monoclinic Nb1 O6 Sb1 Ti1 (Cc, no. 9) by HSE06 → calculated minimum direct band gap 3.49 eV
tetragonal In1 K1 S2 (I-42d, no. 122) by r²SCAN → mean atomic volume 28.9 Å³ per atom; vs measured: In1 K1 S2 (C2/c): volume = 27.91 Å³/atom (diffraction)
monoclinic Cl4 Li1 Na1 Zn1 (Pc, no. 7) by r2SCAN, of the electrons alone, at long wavelengths → linear birefringence 0.014, refractive index (RI) 1.562
Rb2TlSn3F9 (Amm2) by GGA-PBEsol → formation energy from the elements -2.32 eV per atom
Li4AgH3 (R-3m), wavelength: 633, thickness: 10 by r2SCAN, from the optical spectrum → free-carrier plasma frequency ω_p 4.40 eV
CsF3 (R-3m) by DD-r2SCANH with spin-orbit coupling → DD-r²SCANH direct–fundamental gap difference E_g,dir − E_g 0.05 eV
tetragonal Cd1 Zr3 (P4/mmm, no. 123) by PBEsol with the coupling to phonons → Sommerfeld constant γ 14.00 mJ/(mol K²)
rock-salt ThC (Fm-3m), compare: elements by LDA → calculated LDA band gap 0.00 eV; vs measured: band gap = 0 eV (a metal, no gap)
cubic Hf1 Pa1 Tc2 (Fm-3m, no. 225) by GGA-PBEsol → PBEsol temperature derivative of pressure at constant volume and 300 K 3.48 MPa/K, PBEsol magnitude of the mean linear thermal expansivity at T = 300 K 6.4 ppm/°C
AgO (P6222) by r²SCAN → net spin moment 0.00 μB per atom
orthorhombic Ag1 Al1 I4 (Cmcm, no. 63) by r2SCAN+rVV10 → net spin moment 0.00 μB per atom
MgSbSe2I (C2/m) by r²SCAN → ε_∞ (r2SCAN) 8.08
triclinic Ca1 P3 (P-1, no. 2) by r2SCAN+rVV10 → formation energy from the elements -0.76 eV per atom
orthorhombic Cs3 Cu1 Pd1 S4 (Cmc2₁, no. 36), no spin by r²SCAN → mean atomic volume 31.2 Å³ per atom
rhombohedral S2 Sc1 Tl1 (R-3m, no. 166) by r²SCAN → total (electronic + ionic) dielectric constant 29.6
NaPa3O8 (I4/mmm) by r2SCAN+rVV10 → net spin moment 0.00 μB per atom
tetragonal B1 Sc1 Si1 (I4₁md, no. 109) by PBEsol, quasi-harmonic to first order → PBEsol coefficient of linear thermal expansion (CLTE) at 300 K, averaged over the three axes 7.7 ppm/°C, average linear thermal expansion coefficient from 300 to 1000 K calculated with PBEsol 9.5 ppm/°C, mode-averaged Grüneisen parameter at 300 K calculated with the PBEsol functional 1.40
rhombohedral Bi2 Li3 Pt2 (R3m, no. 160) by r2SCAN+rVV10, for the best-conducting or the mean polarisation (remark: above a zero of ε1 at 2.46 eV that is too damped to count) → lowest plasmon excitation energy (polarization-averaged or polarized along the best-conducting direction) 13.69 eV
orthorhombic Br2 Cs1 I1 (Pnma, no. 62) by HSE06 → calculated minimum direct band gap 3.17 eV
trigonal Hf3 Pd1 Ru2 (P-3m1, no. 164) by r²SCAN → r2SCAN logarithmically averaged phonon energy ħω_log 10.8 meV, r2SCAN London penetration depth λ_L in the clean limit 58 nm, r2SCAN superconducting coherence length in the clean limit 459 nm, superconducting gap variation over the Fermi surface (r2SCAN) 82 %, r2SCAN product λ⟨ω²⟩ of EPC constant and mean square phonon frequency 85 meV²
orthorhombic La3 Si4 (Immm, no. 71) by GGA-PBEsol → Allen–Dynes logarithmic average frequency 16.8 meV, intrinsic London penetration depth 79 nm, clean-limit coherence length 83 nm, superconducting gap anisotropy on the Fermi surface 47 %, λ⟨ω²⟩ 294 meV²
monoclinic S1 Se2 Zr1 (P2₁/m, no. 11) by r2SCAN+rVV10 → m_e* 0.33 m0
monoclinic Li1 O7 P2 Sb1 (P2₁, no. 4) by r²SCAN → ε_∞ (r2SCAN) 2.84
monoclinic P5 Pd3 Sr6 (Cm, no. 8) by r²SCAN → formation energy from the elements -1.10 eV per atom
tetragonal As1 S3 Sc4 (I4/mmm, no. 139) by r2SCAN, from the optical spectrum → free-carrier plasma frequency ω_p 5.43 eV
cubic Ag1 Li15 S8 (F-43m, no. 216) by r2SCAN+rVV10 → net spin moment 0.00 μB per atom
double perovskite Sr₂CuWO₆ by r²SCAN → mean atomic volume 12.4 Å³ per atom; vs measured: volume = 12.40 Å³/atom (diffraction)
cubic O4 Re1 Tl1 (P2₁3, no. 198) by r²SCAN → net spin moment 0.00 μB per atom
orthorhombic Br3 Rb1 Sn1 (Pnma, no. 62) by r2SCAN+rVV10 → mean atomic volume 35.7 Å³ per atom
rhombohedral Mg3 O6 Te1 (R3, no. 146) by r²SCAN → calculated VBM–CBM gap 3.94 eV
cubic Au1 Ge1 Zn1 (F-43m, no. 216) by PBEsol with the coupling to phonons → Sommerfeld constant γ 3.12 mJ/(mol K²)
orthorhombic B4 Ir1 Rh4 Sr2 (Fmmm, no. 69) by r²SCAN → r2SCAN logarithmically averaged phonon energy ħω_log 27.8 meV, r2SCAN London penetration depth λ_L in the clean limit 70 nm, r2SCAN superconducting coherence length in the clean limit 92 nm, superconducting gap variation over the Fermi surface (r2SCAN) 101 %, r2SCAN product λ⟨ω²⟩ of EPC constant and mean square phonon frequency 935 meV²